r2SCAN+rVV10 run on ottemannite ditin trisulfide (space group Pnma, #62), -1.5% equibiaxial strain in (001) finished: lattice constant a = 8.837 Å, cell length b = 3.703 Å, unit-cell edge length c = 14.33 Å, density ρ = 4.726 g/cm³, average nearest-neighbour interatomic distance = 2.559 Å, shortest Sn–neighbor distance in the first coordination shell = 2.515 Å [experiment: Sn2S3 (Pnma): a = 8.864, b = 3.747, c = 14.02 Å (diffraction, on the paper's own axes); unstrained Sn2S3 (ottemannite, Pnma): density 4.806 g/cm³ (calculated from X-ray cell)]
DFT (r2SCAN) run on Lu4N2O3 (space group C2/m, #12) finished: lattice constant a = 10.91 Å, cell length b = 3.319 Å, unit-cell edge length c = 8.505 Å, density ρ = 9.878 g/cm³, average nearest-neighbour interatomic distance = 2.186 Å, angle β between the conventional lattice vectors a and c = 122.1 degrees
r2SCAN+D3(BJ) run on SnCl3 (space group C2/m, #12) finished: lattice constant a = 6.501 Å, cell length b = 11.23 Å, unit-cell edge length c = 7.789 Å, density ρ = 2.723 g/cm³, average nearest-neighbour interatomic distance = 2.313 Å, angle β between the conventional lattice vectors a and c = 105.1 degrees
hybrid DFT (HSE06) run on SrLa2S2F4 (space group I4/mmm, #139), +1% equibiaxial strain in (001) finished: lattice constant a = 4.095 Å, unit-cell edge length c = 19.61 Å, density ρ = 5.105 g/cm³, average nearest-neighbour interatomic distance = 2.612 Å, shortest S–neighbor distance in the first coordination shell = 2.896 Å, longest center-to-vertex distance in the S coordination polyhedron = 3.175 Å
r2SCAN+D3(BJ) run on Zr3S2 (space group I4/mmm, #139) finished: lattice constant a = 3.551 Å, unit-cell edge length c = 15.14 Å, density ρ = 5.875 g/cm³, average nearest-neighbour interatomic distance = 2.630 Å, mean interatomic distance between sulfur and its 5 nearest neighbouring atoms = 2.630 Å
r2SCAN+rVV10 run on Mo2SSeTe2 (space group R3m), -2.4% biaxial strain in the (0001) plane finished: lattice constant a = 3.309 Å, unit-cell edge length c = 40.64 Å, density ρ = 7.216 g/cm³, average nearest-neighbour interatomic distance = 2.544 Å, shortest Se–neighbor distance in the first coordination shell = 2.517 Å, longest center-to-vertex distance in the Se coordination polyhedron = 2.517 Å
r2SCAN+D3(BJ) run on C4N6 (space group Cmce, #64), at 4 gigapascals finished: lattice constant a = 5.844 Å, cell length b = 8.332 Å, unit-cell edge length c = 9.245 Å, density ρ = 1.949 g/cm³, average nearest-neighbour interatomic distance = 1.247 Å, shortest C–neighbor distance in the first coordination shell = 1.148 Å [experiment: C4N6 (Cmce): a = 6.675, b = 9.034, c = 9.428 Å (150 K, diffraction, on the paper's own axes)]
hybrid DFT (HSE06) run on chalcopyrite zinc tin nitride (space group I-42d, #122), at 7.5 gigapascals finished: lattice constant a = 4.671 Å, unit-cell edge length c = 9.446 Å, density ρ = 6.835 g/cm³, average nearest-neighbour interatomic distance = 2.027 Å, shortest Sn–neighbor distance in the first coordination shell = 2.036 Å, longest center-to-vertex distance in the Sn coordination polyhedron = 2.036 Å
DFT (r2SCAN) run on perovskite KZnF3 (space group Pm-3m) finished: lattice constant a = 4.046 Å, density ρ = 4.047 g/cm³, average nearest-neighbour interatomic distance = 2.191 Å, mean interatomic distance between zinc and its 6 nearest neighbouring atoms = 2.023 Å [experiment: a = 4.058 Å (cubic perovskite), density 4.02 g/cm³ (perovskite)]
hybrid DFT (HSE06) run on Zn2Ge2PAs3 (space group C2) finished: lattice constant a = 12.42 Å, cell length b = 5.654 Å, unit-cell edge length c = 5.631 Å, density ρ = 5.000 g/cm³, average nearest-neighbour interatomic distance = 2.390 Å, angle β between the conventional lattice vectors a and c = 116.7 degrees
DFT (r2SCAN) run on Mg4ZnS3Se2 (space group R3m, #160), +0.5% equibiaxial strain in (0001) finished: lattice constant a = 4.064 Å, unit-cell edge length c = 49.40 Å, density ρ = 2.938 g/cm³, average nearest-neighbour interatomic distance = 2.445 Å, shortest S–neighbor distance in the first coordination shell = 2.337 Å, longest center-to-vertex distance in the S coordination polyhedron = 2.472 Å
DFT (r2SCAN) run on Mo2CoB2 (space group Immm), +1% biaxial strain in the (001) plane finished: lattice constant a = 3.186 Å, cell length b = 4.583 Å, unit-cell edge length c = 7.032 Å, density ρ = 8.810 g/cm³, average nearest-neighbour interatomic distance = 2.103 Å, shortest B–neighbor distance in the first coordination shell = 1.885 Å [experiment: Mo2CoB2 (Immm): a = 3.166, b = 4.568, c = 7.091 Å (powder XRD, on the paper's own axes)]
HSE06+D3 run on 3R-moly disulfide, +1% uniaxial deformation along [1-100] finished: lattice constant a = 3.157 Å, unit-cell edge length c = 18.60 Å, density ρ = 4.996 g/cm³, average nearest-neighbour interatomic distance = 2.381 Å, shortest Mo–neighbor distance in the first coordination shell = 2.381 Å, longest center-to-vertex distance in the Mo coordination polyhedron = 2.390 Å [experiment: unstrained MoS2 (3R, R3m): density 5.0098 g/cm³ (single crystal); unstrained MoS2 (3R-MoS2 type, R3m): a = 3.166 Å]
DFT (PBEsol) run on TaNb2Rh3 (space group P4/mmm, #123) finished: lattice constant a = 2.833 Å, unit-cell edge length c = 11.47 Å, density ρ = 12.18 g/cm³, average nearest-neighbour interatomic distance = 2.763 Å
DFT (r2SCAN) run on nickel ditelluride (NiTe2) (space group Pa-3, #205) finished: lattice constant a = 6.390 Å, density ρ = 7.992 g/cm³, average nearest-neighbour interatomic distance = 2.633 Å, mean interatomic distance between nickel and its 6 nearest neighbouring atoms = 2.633 Å [experiment: a = 6.374 Å (pyrite, synthesized under high pressure); NiTe2 (CdI2 type, P-3m1): density 7.73 g/cm³]
DFT (r2SCAN) run on BaZnGa2Al (space group I-4m2) finished: lattice constant a = 4.452 Å, unit-cell edge length c = 11.15 Å, density ρ = 5.548 g/cm³, average nearest-neighbour interatomic distance = 2.810 Å
DFT (r2SCAN) run on ordered Sc0.75Al0.25N (space group R-3m, #166) finished: lattice constant a = 3.117 Å, unit-cell edge length c = 30.41 Å, density ρ = 4.242 g/cm³, average nearest-neighbour interatomic distance = 2.188 Å
DFT (r2SCAN) run on Ag2HgGeTe4 (space group I-42m, #121) finished: lattice constant a = 6.377 Å, unit-cell edge length c = 12.70 Å, density ρ = 6.424 g/cm³, average nearest-neighbour interatomic distance = 2.695 Å
DFT (r2SCAN) run on ordered CaS0.25Se0.75 (space group Cmmm, #65) finished: lattice constant a = 8.311 Å, cell length b = 11.75 Å, unit-cell edge length c = 4.154 Å, density ρ = 3.514 g/cm³, average nearest-neighbour interatomic distance = 2.920 Å, shortest Ca–neighbor distance in the first coordination shell = 2.902 Å
DFT (r2SCAN) run on AlB4N5 (space group R3m, #160), -0.5% equibiaxial strain in (0001) finished: lattice constant a = 2.658 Å, unit-cell edge length c = 32.89 Å, density ρ = 3.471 g/cm³, average nearest-neighbour interatomic distance = 1.569 Å, shortest Al–neighbor distance in the first coordination shell = 1.734 Å, longest center-to-vertex distance in the Al coordination polyhedron = 1.882 Å
hybrid DFT (HSE06) run on Sr3Sc2Cu2O5Se2 (space group I4/mmm, #139) finished: lattice constant a = 4.099 Å, unit-cell edge length c = 26.80 Å, density ρ = 5.294 g/cm³, average nearest-neighbour interatomic distance = 2.304 Å
r2SCAN+D3(BJ) run on ZnAl2SnO6 (space group P-3m1), +0.8% biaxial strain in the (0001) plane finished: lattice constant a = 3.113 Å, unit-cell edge length c = 13.26 Å, density ρ = 4.984 g/cm³, average nearest-neighbour interatomic distance = 1.885 Å, shortest Zn–neighbor distance in the first coordination shell = 2.112 Å, longest center-to-vertex distance in the Zn coordination polyhedron = 2.112 Å
DFT (r2SCAN) run on ZrIrCu (space group Cmcm, #63) finished: lattice constant a = 4.186 Å, cell length b = 9.191 Å, unit-cell edge length c = 5.102 Å, density ρ = 11.74 g/cm³, average nearest-neighbour interatomic distance = 2.629 Å, shortest Zr–neighbor distance in the first coordination shell = 2.720 Å
r2SCAN+D3(BJ) run on 1T-SnSe2 (space group P-3m1), +1% uniaxial strain along [0001] finished: lattice constant a = 3.823 Å, density ρ = 5.777 g/cm³, average nearest-neighbour interatomic distance = 2.712 Å, shortest Sn–neighbor distance in the first coordination shell = 2.712 Å, longest center-to-vertex distance in the Sn coordination polyhedron = 2.712 Å, mean transverse strain ε_trans = -0.081 % [experiment: unstrained SnSe2 (P-3m1): a = 3.81, c = 6.14 Å (single crystal); unstrained SnSe2 (trigonal, P-3m1): density 6.01 g/cm³]